Calculated properties

Q: What does PBEsol give for the Cs4CdAsP(11-20) surface (space group R3m) (6.2 Å film)?
A: The ionisation energy is 1.77 eV.

Task: estimate the LDA result for a two-dimensional structure of ordered Mg0.5Zn0.5Cl2.
Answer: ionisation energy 8.10 eV

Task: estimate the PBE+D3(BJ) result for a two-dimensional structure of MoSSe (space group P-3m1) (3 layers) (remark: doubtful).
Answer: ionisation energy 4.58 eV

Task: estimate the WC result for the CdSnP2(11-20) surface (space group P3m1) (4.1 Å film).
Answer: ionisation energy 5.54 eV

Q: What does PBEsol give for the YSc4N5(110) surface (space group I4/mmm) (4.6 Å film)?
A: The ionisation energy is 3.00 eV.

Task: estimate the r2SCAN+rVV10 result for a two-dimensional structure of WSTe (space group R3m) (1 layer) (remark: doubtful).
Answer: ionisation energy 5.99 eV

Task: estimate the RPBE+D3 result for a two-dimensional structure of Sb2Se3 (space group Pnma) (1 layer).
Answer: ionisation energy 4.87 eV
In the lab, Sb2Se3 (orthorhombic, Pbnm setting, Pnma) shows an ionisation energy of 5.13 eV ((100) face, XPS valence band edge and secondary electron cut-off).

Task: estimate the PBEsol result for the MgSc2GeO6(010) surface (space group P21/c) (8.0 Å film).
Answer: ionisation energy 6.33 eV

Q: What does r2SCAN+D3(BJ) give for a two-dimensional structure of HfS3 (space group P21/m) (3 layers)?
A: The ionisation energy is 6.20 eV.

Q: What does PBE give for the (11-20) surface of LiAlPI (space group R3m) (4.2 Å film) (remark: doubtful: the cells may differ in a second way, such as a distortion that only some of them made, so their differences needn't come from the stated change)?
A: The ionisation energy is 5.02 eV.

Task: estimate the LDA result for a two-dimensional structure of BiSbI6 (space group P312) (2 layers).
Answer: ionisation energy 6.36 eV

Task: estimate the r²SCAN result for the t-HfO2(100) surface (10.8 Å film).
Answer: ionisation energy 6.19 eV